First-principles data

L21 AlTiCo2
functional: r2SCAN0
ΔE_f: -0.69 eV per atom
lab value: formation enthalpy -220 kJ/mol, or -0.57 eV/atom (powder, 298 K, high-temperature direct synthesis calorimetry)